## UFe6Ge6 [P6/mmm], Si substituting for Ge (site 3 of 3), 16.7% Si
DFT-PBEsol results
maximum site-projected spin moment: 1.362 Bohr magnetons

## VCoNi₂Si₅(100) slab [Imm2], 3.8 Å film
DFT (LDA) results
D(E) averaged from about 0.2 eV below to about 0.2 eV above EF: 0.601 states/eV per atom

## La₇Ir₃ [P6₃mc], neutral Hᵢ, 40-atom cell, La-rich
PET-OMAD-S (machine-learned potential) results
formation enthalpy: -1.14 eV

## PdPb₂(100) slab [I4/mcm], 10.3 Å film
rev-vdW-DF2 results
work function φ: 3.99 eV

## LaZn3Si [I4mm], (100) surface, 6.2 Å film
vdW-DF2 results
remark: doubtful: it includes the strain energy of another functional's geometry
surface energy σ: 1.08 J/m2

## AgBiTe₂ [R-3m], neutral V_Te, 28-atom cell
DFT-HSE06 results
calculated widest band gap in the vicinity of the Fermi level: 0.447 eV
calculated HOMO-LUMO gap: 0.447 eV
experiment: undoped AgBiTe2 (rocksalt (B1), Fm-3m): band gap 0.3 eV

## VTiTaO₆ [P4₂nm], neutral Oᵢ, 36-atom cell, from the pure elements
r2SCAN+D3(BJ) results
formation enthalpy: 1.18 eV

## PdCuGaO₄ [Imma], neutral V_Cu, 28-atom cell, from the pure elements
DFT (LDA) results
remark: doubtful: it includes the strain energy of another functional's geometry
formation enthalpy: 2.01 eV

## Ba₂GeTe₅ [Cm], neutral Teᵢ, 32-atom cell
BEEF-vdW results
D(E) averaged from about 0.4 eV below to about 0.4 eV above EF: 0.199 states/eV per atom

## MgAg₃ZnGa [P2₁/m]
DFT-PBEsol results
D(E) averaged from about 0.4 eV below to about 0.4 eV above EF: 0.254 states/eV per atom

## Hf₂MnIn(110) slab [P4/mmm], 4.4 Å film
DFT-r2SCAN results
work function φ: 4.23 eV

## PbMn₂Cl₆(10-11) slab [P-31m], 12.4 Å film
DFT-HSE06 results
electron affinity χ: 3.32 eV

## NbW₂Mo₈ [C2/m], neutral V_W, 33-atom cell, from the pure elements
DFT-r2SCAN results
formation enthalpy: 3.60 eV

## GaAl5P6 [R3], Ni substituting for Al (site 2 of 3), 1 in 20
DFT-r2SCAN results
cell spin magnetic moment: 3 Bohr magnetons
maximum site-projected spin moment: 1.319 Bohr magnetons

## Li₂TlAsSe₂S₂ [Fmm2]
DFT-r2SCAN results
calculated band-gap energy: 1.39 eV

## Cr3Si-type Mo₃Si, Fe_Si, 1 in 8
DFT-PBEsol results
ΔE_sub: 1.74 eV

## K2NaFeF6 [Fm-3m], neutral Na vacancy, 40-atom cell
optPBE-vdW results
cell spin magnetic moment: 19 Bohr magnetons
maximum site-projected spin moment: 4.136 Bohr magnetons

## ZnCN2 [I-42d], Ga substituting for Zn, 1 in 12
DSH results
calculated widest band gap in the vicinity of the Fermi level: 2.989 eV
calculated HOMO-LUMO gap: 2.491 eV
cell spin magnetic moment: 1 Bohr magnetons
maximum site-projected spin moment: 0.209 Bohr magnetons
experiment: undoped ZnCN2 (I-42d): band gap 4.32 eV (indirect gap)

## Mo4S5Se2Te [Pm], sheet, 3 layers
rVV10 results
remark: doubtful
electron affinity χ: 4.00 eV

## TiV₅(100) slab [Cmmm], 6.5 Å film
DFT-r2SCAN results
surface energy σ: 2.47 J/m2

## InCrO₃(10-11) slab [R-3], 8.6 Å film
mBEEF results
calculated band-gap energy: 0.84 eV

## Ta₃Mo₈ [C2/m], W_Ta (site 2 of 2), 1 in 9
r2SCAN+rVV10 results
remark: doubtful: it includes the strain energy of another functional's geometry
ΔE_sub: 0.44 eV

## Li2UBr6 [C2/m], (010) surface, 11.7 Å film
r2SCAN+SOC results
remark: doubtful
calculated band-gap energy: 0.69 eV

## WMn₂ [P6₃/mmc], Co_Mn (site 1 of 2), 12.5% Co
DFT-PBEsol results
D(E) averaged from about 0.4 eV below to about 0.4 eV above EF: 1.087 states/eV per atom

## Na3LiCa2N2I2 [Fmmm], Sb substituting for Ca, 1 in 6
DFT-PBEsol results
lattice parameter a: 9.139 Å
b: 8.991 Å
unit cell dimension c: 10.57 Å
mean dopant-site bond length (CN = 2): 2.156 Å
atomic volume change ΔΩ/Ω0: 3.468 %

## AgAl₃(110) slab [P4/nmm], 8.1 Å film
DFT-HSE06 results
D(E) averaged from about 0.2 eV below to about 0.2 eV above EF: 0.376 states/eV per atom

## scheelite ZrGeO₄
rigid-ion Morse (force field) results
C44: 89.39 GPa
VRH Poisson's ratio: 0.296
longitudinal acoustic velocity (polycrystalline average): 8.201 km s⁻¹
polycrystalline transverse sound velocity: 4.412 km s⁻¹
Debye temperature from elastic constants: 669.0 K

## MgIrP [P2₁/c], Fe_Ir, 1 in 8
PET-OMat-S (machine-learned potential) results
ΔE_sub: 0.66 eV

## Zr₅N₅O₂ [C2/m], neutral Cᵢ, 36-atom cell, from the pure elements
DFT-HSE06 results
remark: doubtful: it includes the strain energy of another functional's geometry
formation enthalpy: 2.70 eV

## Ag₄Zn [C2/m]
r2SCAN+SOC results
D(E) averaged from about 0.4 eV below to about 0.4 eV above EF: 0.252 states/eV per atom

## Rb₂NiAs₂ [Cmcm], neutral V_Rb (16-fold site), 30-atom cell, from the pure elements
r2SCAN+rVV10 results
remark: doubtful: it includes the strain energy of another functional's geometry
formation enthalpy: 1.29 eV

## AuCu₈ [I4/mmm]
PBEsol+D3(BJ) results
remark: doubtful: it includes the strain energy of another functional's geometry
E_form: 0.01 eV per atom